Calculated properties

Calculations on ZnBe2S3 (zinc beryllium sulfide) (Fdd2) with r2SCAN+rVV10 yield a formation energy from the elements of -1.13 eV/atom.
With r2SCAN+rVV10, we obtain for the Ba-Ag-In compound Ba6AgIn3 (Amm2) a formation energy from the elements of -0.37 eV/atom.
Calculations on Ta2VB4 (tantalum vanadium boride) (Immm) with DFT (r2SCAN) yield a formation energy from the elements of -0.80 eV/atom.
With r2SCAN+rVV10, we obtain for La5InSe4 (I4/m) a formation energy from the elements of -1.93 eV/atom.
Calculations on Sr7MgSn8F48 (strontium magnesium tin fluoride) (Fm-3m) with r2SCAN0 yield a formation energy from the elements of -3.36 eV/atom.
With DFT (r2SCAN), we obtain for lautite (CuAsS) (Pnma) a formation energy from the elements of -0.24 eV/atom. Measurements on it find a formation enthalpy of -64.3 kJ/mol, or -0.222 eV per atom (at 298 K, by electromotive force measurements).
Calculations on CsYS4 (P4/nbm) with r2SCAN+rVV10 yield a formation energy from the elements of -1.47 eV/atom.
With DFT (r2SCAN), we obtain for C31Hf8Nb24O (Pm-3m) (non-spin-polarized) a formation energy from the elements of -0.80 eV/atom.